DFT results

Formula	Symmetry	Case	Functional	Remark	Result	measured
AgF6PbRb	P312	-	PBEsol	doubtful	static dielectric constant 6	-
Cl2CuK	I-42d	-	PBEsol	-	mean electron effective mass 0.37 m_e	-
gray antimony (Sb)	-	-1% (11-20) biaxial strain	r2SCAN	-	volume 31 Å³/atom	unstrained Sb (R-3m): volume = 30.21 Å³/atom (299 K, diffraction)
C8Ge3Sn	P3m1	-	PET-MAD-S 1.6 (machine-learned potential)	-	volume 11 Å³/atom	-
TiAg2In	F-43m	on the lattice of ZrAg2In	r2SCAN	-	density of states within about 0.2 eV of the Fermi level 0.656 states/eV per atom; mean Fermi velocity 3.034 10⁵ m/s; Drude plasma energy (mean over directions) 3.442 eV; resistivity times mean free path, ρλ (mean over directions) 14.71 10⁻¹⁶ Ω m²	-
AcCsTe2	P6_3/mmc	-	PBEsol	-	volume 44 Å³/atom	-
Ga6LaSi	P4/mmm	-	PBEsol	without LO-TO splitting	highest zone-center phonon frequency 261 cm-1	-
In2O3	Pmma	-	MACE-MPA-0 (machine-learned potential)	-	volume 14 Å³/atom	In2O3 (R-3c): volume = 12.61 Å³/atom (diffraction)
CuPtRh2	I-4m2	-	TM	-	density of states within about 0.2 eV of the Fermi level 0.879 states/eV per atom; mean Fermi velocity 3.160 10⁵ m/s	-
CuInSe2	P-4m2	-	HSE06	-	computed band gap 0.7 eV	CuInSe2 (phase not stated): band gap = 1.04 eV (direct, p-type)
As2TeZn	R3m	-	HSE06+D3(BJ)	-	computed smallest direct gap 1.053 eV	-
Al6MoTi4W	C2/m	-0.8% [010] uniaxial strain	EAM (force field)	-	lowest optical phonon at the zone centre (negative if imaginary) 28.47 cm⁻¹	-
AuBiO6Sr2	C2/m	-	HISS	-	computed band gap 3.7 eV	-
RbS2Y	R-3m	P = 2 GPa	PBEsol	without LO-TO splitting	highest zone-center phonon frequency 280 cm-1	-
Mo2Nb2RhTa	I4mm	P = 8 GPa	HSE06	-	computed band gap 0.0 eV	-
AlMn	Pm-3m	+0.8% (110) biaxial strain	r2SCAN+SOC	-	net magnetic moment 1.7 μB/atom	-
InNSn3	Pm-3m	-	r2SCAN+rVV10	-	volume 22 Å³/atom	-
Ba4GeSi	R-3m	-	HSE06	doubtful: it includes the strain energy of another functional's geometry	formation energy -0.4 eV/atom	-
InNaSe3Zr	P2_1/m	-	optB88-vdW	doubtful: it includes the strain energy of another functional's geometry	formation energy -1.1 eV/atom	-
Al2As5B2In	Cm	-	PBEsol	-	longitudinal speed of sound in a polycrystal 5.643 km/s; transverse speed of sound in a polycrystal 3.259 km/s; elastic Debye temperature 399.7 K	-
CCsFO3Pb	P-6m2	+1.5% (0001) biaxial strain	LDA	-	volume 17 Å³/atom	unstrained CCsFO3Pb (P-6m2): volume = 18.35 Å³/atom (293 K, diffraction)
Pb5Se4Te	C2/m	-	HISS+SOC	-	computed band gap 0.3 eV	-
FeLiSSe	I2_12_12_1	-	HSE06	not the ground state; doubtful	formation energy -0.3 eV/atom	-
Ge3Si7	I-4m2	-	r2SCAN	-	hole mass (harmonic mean over directions) 0.191 m_e	-